First-principles data

vacancy-ordered double perovskite Cs$_2$TiCl$_6$, under 4 GPa pressure
functional: r²SCAN
calculated band gap: 2.50 eV
lab value: Cs2TiCl6 (Fm-3m): optical gap = 2.54 eV (film, optical absorption onset)

ScInN2 [R-3m]
functional: HSEsol+SOC
calculated band gap: 3.01 eV

TiS [P-6m2], uniaxial strain ε = +2% along [0001]
functional: GFN1-xTB (tight binding)
calculated band gap: 0.00 eV

CuGaSi$_2$O$_6$ [C2/c]
functional: PBEsol
calculated band gap: 2.06 eV

NaCuCl2 [P4/mmm]
functional: GW (G0W0@PBE)
calculated band gap: 1.57 eV

Ba$_2$FeTaO$_6$ [P4/mmm], uniaxial strain ε = -3% along [110]
functional: r²SCAN
remark: not the ground state
calculated band gap: 0.00 eV

WMoSe$_4$ [P-6m2]
functional: MS2
calculated band gap: 0.99 eV
lab value: Mo0.5W0.5Se2 (monolayer, P63/mmc): optical gap = 1.65 eV (monolayer, 12 K, photoluminescence)

RuMoNiSi6 [I4mm], at 4.5 GPa
functional: r²SCAN
calculated band gap: 0.00 eV

InGa$_4$AlP$_6$ [R3], under biaxial strain of -2% in the (0001) plane
functional: HSE06@PBE
calculated band gap: 2.02 eV

TiO$_2$-II [Pbcn]
functional: HSE06
calculated band gap: 4.12 eV
lab value: TiO2 (Pbcn): band gap = 3.18 eV (powder, nanostructure, valence-loss EELS and UV-VIS diffuse reflectance)

HCoO$_2$ [Pnnm]
functional: HSE03
calculated band gap: 3.13 eV

NaLiFe$_2$As$_2$ [P4mm]
functional: PBE
calculated band gap: 0.00 eV

CsRbCl$_2$ [P4/mmm], under biaxial strain of +2% in the (001) plane
functional: GW (G0W0@LDA)
calculated band gap: 7.21 eV

AlB$_3$N$_4$ [P-4m2], under biaxial strain of +1.5% in the (110) plane
functional: PBE0@PBE
calculated band gap: 5.10 eV

HgZnSTe [P3m1], under biaxial strain of +1.5% in the (0001) plane
functional: HSE06
calculated band gap: 0.60 eV

CdSn$_5$O$_6$, 2D slab, same cell size and shape as MgSn$_5$O$_6$
functional: PBE0@PBE
calculated band gap: 3.07 eV